DFT results

Task: estimate the r2SCAN meta-GGA result for ordered Rb0.25Na0.75Li3SiO4 (space group I4/m, No. 87).
Answer: ∂E_g/∂p 81.8 meV/GPa, calculated dE_g/d ln V -6.33 eV, calculated direct-gap volume deformation potential a_V -6.39 eV and inverse volume compressibility 77.4 GPa

Q: What does r2SCAN meta-GGA give for the zinc oxide ZnO (space group I4cm, No. 108)?
A: The ∂E_g/∂p is 10.7 meV/GPa, the calculated dE_g/d ln V is -1.41 eV, the calculated direct-gap volume deformation potential a_V is -1.41 eV and the inverse volume compressibility is 132 GPa.
As measured, ZnO (P63mc) has a pressure slope of the gap of 24.7 meV/GPa and a bulk modulus of 141.4 GPa.

Q: What does r2SCAN+U give for the chromium vanadium oxide CrV2O5 (space group Cc, No. 9)?
A: The ∂E_g/∂p is -6.9 meV/GPa, the calculated dE_g/d ln V is 1.48 eV, the calculated direct-gap volume deformation potential a_V is 1.42 eV, the log-log slope of magnetic moment versus volume is 0.22 and the inverse volume compressibility is 214 GPa.

Q: What does r2SCAN+rVV10 give for SrAl2SiS6 (space group C2/c, No. 15)?
A: The ∂E_g/∂p is -41.8 meV/GPa, the calculated dE_g/d ln V is 1.25 eV, the calculated direct-gap volume deformation potential a_V is 1.25 eV and the inverse volume compressibility is 29.9 GPa.

Q: What does r2SCAN meta-GGA give for ordered Mg0.2Zn0.8Se (space group P3m1, No. 156)?
A: The ∂E_g/∂p is 64.7 meV/GPa, the calculated dE_g/d ln V is -3.95 eV, the calculated direct-gap volume deformation potential a_V is -3.95 eV and the inverse volume compressibility is 61.1 GPa.

Q: What does r2SCAN meta-GGA give for tetragonal LaVO4?
A: The ∂E_g/∂p is -1.5 meV/GPa, the calculated dE_g/d ln V is 0.17 eV, the calculated direct-gap volume deformation potential a_V is -0.90 eV and the inverse volume compressibility is 111 GPa.
In experiments on LaVO4 (I41/amd), the bulk modulus is 93 GPa (nanostructure, high-pressure XRD).

Q: What does r2SCAN meta-GGA give for the dysprosium copper sulfide DyCuS2 (space group Pnma, No. 62) (remark: 4f levels left out)?
A: The ∂E_g/∂p is -15.6 meV/GPa, the calculated dE_g/d ln V is 1.23 eV, the calculated direct-gap volume deformation potential a_V is 0.34 eV and the inverse volume compressibility is 78.7 GPa.

Task: estimate the r2SCAN meta-GGA result for the copper rhodium sulfide CuRhS2 (space group P21/m, No. 11).
Answer: ∂E_g/∂p -9.9 meV/GPa, calculated dE_g/d ln V 0.99 eV, calculated direct-gap volume deformation potential a_V 0.95 eV and inverse volume compressibility 101 GPa

Task: estimate the r2SCAN meta-GGA result for K2S2O7 (space group C2/c, No. 15).
Answer: ∂E_g/∂p 128 meV/GPa, calculated dE_g/d ln V -3.26 eV, calculated direct-gap volume deformation potential a_V -3.47 eV and inverse volume compressibility 25.5 GPa

Q: What does r2SCAN meta-GGA give for Cs2C3HO3N3·2H2O (space group Imm2, No. 44)?
A: The ∂E_g/∂p is -24.4 meV/GPa, the calculated dE_g/d ln V is 0.51 eV, the calculated direct-gap volume deformation potential a_V is -0.17 eV and the inverse volume compressibility is 21.0 GPa.

Task: estimate the r2SCAN meta-GGA result for the calcium rhodium oxide CaRh2O4 (space group Fd-3m, No. 227).
Answer: ∂E_g/∂p 8.7 meV/GPa, calculated dE_g/d ln V -1.53 eV, calculated direct-gap volume deformation potential a_V -1.85 eV and inverse volume compressibility 175 GPa

Q: What does r2SCAN+U give for NiPd2O2(SeO4) (space group C2/c, No. 15)?
A: The ∂E_g/∂p is 17.7 meV/GPa, the calculated dE_g/d ln V is -2.51 eV, the calculated direct-gap volume deformation potential a_V is -3.03 eV, the log-log slope of magnetic moment versus volume is 0.06 and the inverse volume compressibility is 142 GPa.